DFT results

crystal	symmetry	functional	remark	result	experiment
NaAg2MnBr6	R3	HSE06 hybrid DFT	-	largest sphere-integrated Mn moment magnitude 4.55 μB; largest sphere-integrated Ag moment magnitude 0.17 μB	-
InSnVCl6	P312, #149	HSE06 hybrid DFT	-	largest sphere-integrated V moment magnitude 1.77 μB	-
CsMnICl6	C2, #5	HSE06 hybrid DFT	-	largest sphere-integrated Mn moment magnitude 3.70 μB; largest sphere-integrated I moment magnitude 0.32 μB; largest sphere-integrated Cl moment magnitude 0.11 μB	-
NdMnO3	Pnma	HSE06 hybrid DFT	4f moments left out	largest sphere-integrated Mn moment magnitude 3.34 μB	ordered moment 3.22 μB (for Mn, 1.5 K, neutron powder diffraction)